rock-salt BaS by r²SCAN => ΔE_f -2.43 eV atom⁻¹; vs measured: formation enthalpy -2.384 eV/atom (298 K, tabulated standard enthalpy)
triclinic Mo2TaTe4(110) (P-1) by r²SCAN => workfunction 4.97 eV
trigonal NiPdSb2(01-11) (P-3m1), non-spin-polarized by r2SCAN+rVV10 => γ_surf 1.15 J m⁻²
rhombohedral LaMo6Te8(11-20) (R-3) by r²SCAN => γ_surf 0.35 J m⁻²
tetragonal BaIr3Sc4Zn (P4/nmm) by PBEsol => bulk elastic modulus 44 GPa
monoclinic BeCuGaS2Se (Cc) by DD-r2SCANH with spin-orbit coupling => theoretical energy gap 2.78 eV
trigonal HgO6Sb2 (P-31m) by r²SCAN => volume 13.3 A^3/atom
Zn2SnGeAs4 (I-4) by r²SCAN => magnetization M 0.00 Bohr magnetons per atom
triclinic CCu6Ge5O18 (P-1) by r2SCAN+U => magnetization M 0.00 Bohr magnetons per atom
triclinic Ge7In7LiO28S (P1) by r²SCAN => volume 12.7 A^3/atom
orthorhombic Mn2P(210) (Pnma) by r²SCAN => γ_surf 1.57 J m⁻²
rhombohedral F3O6Sb7 (R3m) by r2SCAN+rVV10 => volume 20.5 A^3/atom